Computed values

When a GdAg3Br6(1 0 0) slab [C2, No. 5] is calculated with r²SCAN+rVV10, the surface energy is 0.29 J/m2.

We ran DFT (r2SCAN) on BaIrGa3 [Cmcm, No. 63] and found that its net spin moment is 0.00 Bohr magnetons per atom.

When Si3As4 [P-43m, No. 215] is calculated with DFT (r2SCAN), the electronic contribution to the dielectric constant from r2SCAN is 13.55.

When an elemental chromium(2 1 1) slab [Pm-3n, No. 223] (ISPIN = 1) is calculated with DFT (r2SCAN), the E_vac − E_F is 4.41 eV. In the lab, Cr (phase not stated) shows a work function of 4.5 eV (thermionic).

We ran the study of a defect in HSE06 (with r²SCAN's lattice and size correction) on a Cr substitutional on Bi in Bi2MoO6 [Aea2, No. 41] and found that its donor level below the CBM (HSE06) is 1.91 eV, its defect acceptor ionization energy E_A − E_V calculated with HSE06 is 3.05 eV and its deepest defect energy level above the VBM or below the CBM, whichever is closer (DFT-HSE06) is 1.49 eV.

When Ti5NbIr6 [Immm] is calculated with DFT (r2SCAN), the net spin moment is 0.00 Bohr magnetons per atom.

When Mg2TeS [I-42d] is calculated with DD-r²SCANH with spin-orbit coupling, the theoretical bandgap is 4.16 eV.

When LiNi6Si4 [P-6m2, No. 187] is calculated with DFT (r2SCAN), the theoretical bandgap is 0.00 eV.

We ran DFT (r2SCAN) on a GaHf3N2(10-12) slab [P6_3/mmc, No. 194] and found that its E_vac − E_F is 3.49 eV.

When a neutral vacant Au site in Au3TaTe4 [P-43m, No. 215] is calculated with r²SCAN+rVV10, the ΔM_tot per vacancy is 0.00 Bohr magnetons.

When K2PtTe2 [Immm, No. 71] is calculated with DFT (r2SCAN) (remark: another defect is cheaper), the lowest antisite pair formation energy is 2.68 eV.

We ran DD-r²SCANH with spin-orbit coupling on LiCuAl2S4 [I-4] and found that its theoretical bandgap is 4.18 eV.

When LaAl [Cmcm, No. 63] is calculated with DFT (r2SCAN), the theoretical bandgap is 0.00 eV. Experiment gives LaAl (Cmcm) a band gap of 0 eV (a metal, no gap).

When an OsAsSe(0 0 1) slab [P2_1/c, No. 14] is calculated with DFT (r2SCAN), the surface energy is 1.23 J/m2.

We ran r²SCAN+rVV10 on ordered Cd0.25Zn0.75S [I-42m, No. 121] and found that its shear elastic modulus is 29 GPa and its modulus of elasticity in tension is 77 GPa.

When Cu2HgSnTe2Se2 [Fmm2, No. 42] is calculated with r²SCAN+rVV10, the shear elastic modulus is 20 GPa and the modulus of elasticity in tension is 53 GPa.

We ran hybrid DFT (HSE06) on Zr2ON2 [C2/m, No. 12] and found that its theoretical bandgap is 2.88 eV.

When Nb18Ga11Bi [C2, No. 5] is calculated with DFT (r2SCAN), the shear elastic modulus is 97 GPa and the modulus of elasticity in tension is 247 GPa.

We ran hybrid DFT (HSE06) on CaCO3 [P-1] and found that its formation energy from the elements is -2.34 eV/atom. Experimentally, CaCO3 (calcite, R-3c) has a formation enthalpy of -1206.9 kJ/mol, or -2.5018 eV/atom (298 K).

When Ba2Hf3Nb4O18 [P2_1/c, No. 14] (start: r²SCAN) is calculated with G0W0@r²SCAN, the minimum direct band gap E_g (G0W0 on r2SCAN) is 5.41 eV and the r2SCAN-based G0W0 direct–fundamental gap difference is 0.01 eV.

We ran r²SCAN+rVV10 on Ba2In5P5 [Pnma, No. 62] and found that its crystallographic density D_x is 5.27 g/cm^3, its E_hull (compound itself excluded from the hull) is -3 meV atom⁻¹ and its E_coh is 3.66 eV/atom.

When NiIrGe2 [P2_1/m, No. 11] is calculated with DFT (r2SCAN), the V/N is 14.6 Å³ per atom.

When a Sr6ZrO8(1 0 0) slab [Fm-3m, No. 225] is calculated with HSE06, as a correction to r²SCAN+rVV10 (remark: from the mean of two faces 0.4 eV apart), the ionisation energy calculated with HSE06 is 5.07 eV and the E_vac − E_CBM (HSE06, most stable face) is -0.30 eV.

We ran DFT (r2SCAN) on BaSr2V2O8 [R-3m] and found that its formation energy from the elements is -3.13 eV/atom.

When Ca2TaMoO6 [P2_1/m, No. 11] is calculated with r²SCAN+U+rVV10, the shear elastic modulus is 88 GPa and the modulus of elasticity in tension is 225 GPa.

When Pb3TeSe2 [P-3m1, No. 164] is calculated with the study of doping limits (r²SCAN+rVV10, against HSE06's band edges), the n-type Fermi-level pinning position below the conduction band edge is -0.21 eV and the Fermi-level limit for hole doping, measured upward from the top of the valence band is -0.39 eV.

When a Zr2PtAl3(10-14) slab [R-3m, No. 166] is calculated with DFT (r2SCAN), the surface energy is 1.99 J/m2.

When Ba2BiF2 [I4/mmm] is calculated with DFT (r2SCAN), the formation energy from the elements is -2.94 eV/atom.

When a BaPtBi(1 0 1) slab [Pnma, No. 62] is calculated with r²SCAN+rVV10, the E_vac − E_F is 2.27 eV.

When the (101) surface of Cd2Ge2As3P [C2] is calculated with DFT (r2SCAN) (remark: on (101), C next to Ge, H to P), the energy of dissociatively adsorbed CH4 with adjacent fragments, using the r²SCAN functional is -0.45 eV.

We ran DFT (r2SCAN) on a Hf2TlC MAX phase(10-10) slab and found that its surface energy is 1.84 J/m2.

We ran DFT (r2SCAN) on ScMn6Ge6 [P6/mmm, No. 191] and found that its compression modulus is 139 GPa.